Calculated properties

Hartree-Fock gives FrLiHgS2 in I-4m2 a calculated smallest direct gap of 8.162 eV.
HSE06 gives Cd4SeTe3 in I-42m a volume of 33.7 Å³ per atom.
GGA-PBEsol gives Ti3Pt2NiGa3 in P-62m an energy of formation of -0.79 eV per atom.
PET-OMAD-S (machine-learned potential) gives Ag2AuCu2 in Cm a volume of 14.7 Å³ per atom.
r²SCAN predicts that In2GaAsSb2 in P3m1 (-0.75% biaxial strain in the (0001) plane) has a lattice constant a of 4.399 Å, a lattice constant c of 21.85 Å, a density of 5.604 g/cm³, a mean distance to the nearest neighbour of 2.674 Å, a shortest distance from In to its first shell of neighbours of 2.635 Å and a longest distance from In to its first shell of neighbours of 2.845 Å.
LDA gives TiNi2Si2 in P4/mbm (lattice fixed to that of MoNi2Si2) a density of states within about 0.2 eV of the Fermi level of 0.616 states/eV per atom.
optB88-vdW+U predicts that SrCu3O4 in P4/mmm has a net moment of 0.16 μB per atom.
LDA gives TaAg2In in P4mm (lattice fixed to that of ZrAg2In) a density of states within about 0.2 eV of the Fermi level of 0.460 states/eV per atom and a mean Fermi velocity of 5.651 10⁵ m/s.
GGA-PBEsol predicts that MgCdZn2S4 in R3m has a volume of 21.4 Å³ per atom.
SCAN+rVV10 gives HfO2 in Pca21 (+2% biaxial strain in the (100) plane) a volume of 11.1 Å³ per atom. In the lab, unstrained HfO2 (P21/c) shows a volume of 11.53 Å³/atom (diffraction).
LDA predicts that AlScN2 in C2/m ((100)-plane biaxial strain: -1.5%) has a calculated smallest direct gap of 1.012 eV.
TASK gives FeRh2In in P4/mmm (at 12 GPa) a density of states within about 0.2 eV of the Fermi level of 0.554 states/eV per atom, a mean Fermi velocity of 3.362 10⁵ m/s, a spin polarisation near the Fermi level of -47.09 % and a largest spin moment on one atom of 3.547 μB.
PET-MAD-S 1.6 (machine-learned potential) predicts that In4Al2N5As in P3m1 has a shear modulus (Hill average) of 48.93 GPa, a Young's modulus (Hill average) of 130.3 GPa, an elastic constant C11 of 193.3 GPa, an elastic constant C12 of 97.63 GPa, an elastic constant C13 of 86.97 GPa and an elastic constant C33 of 230.5 GPa.
GFN1-xTB (tight binding) gives Ge2C3 in R3m (remark: without LO-TO splitting) a top optical phonon of 947 cm⁻¹.
GGA-PBEsol gives SrBeSbH in P3m1 (+1.5% [0001] uniaxial strain) an energy relative to the unstrained cell of 0.870 meV/atom and a uniaxial stress, positive in tension of 1.042 GPa.
r²SCAN predicts that B2NP in Pmn2_1 (at 6 GPa) (remark: without LO-TO splitting) has a top optical phonon of 1017 cm⁻¹.
M05 predicts that GaAl2BN4 in I-4 (at 4 GPa) has a calculated band gap of 5.19 eV.
MACE-MPA-0 (machine-learned potential) predicts that ZrFe2Ga in Fm-3m has a shear modulus (Hill average) of 67.37 GPa, a Young's modulus (Hill average) of 173.2 GPa, an elastic constant C11 of 191.2 GPa, an elastic constant C12 of 106.7 GPa, an elastic constant C44 of 92.07 GPa and a Poisson's ratio (Hill average) of 0.286.
GGA-PBEsol gives BaAgI2Br in C2 a mean electron mass of 0.29 electron masses.
GGA-PBEsol predicts that HfNiP in P-6m2 (-2.4% biaxial strain in the (0001) plane) has a density of states within about 0.2 eV of the Fermi level of 0.519 states/eV per atom, a mean Fermi velocity of 4.592 10⁵ m/s, an energy relative to the unstrained cell of 21.64 meV/atom and a mean in-plane stress, positive in tension of -10.83 GPa.
GGA-PBEsol predicts that Fr3Cs3H2Cl4 in C2/m has a bulk modulus of 12 GPa.
rigid-ion Morse (force field) gives BaCaGe4O10 in P1 (remark: doubtful: the cell and its end members may not have kept one structure) an energy of mixing from CaGe2O5 and BaGe2O5 in the P-1 structure of 4.275 meV/atom.
r²SCAN+rVV10 gives γ-GeTe in Pnma (remark: doubtful: a label or description may not fit the structure that was computed) a volume of 27.0 Å³ per atom. In experiments on GeTe (Fm-3m), the volume is 27.27 Å³/atom (diffraction).
evGW@r²SCAN predicts that BaGaPO in P3m1 has a calculated band gap of 2.90 eV.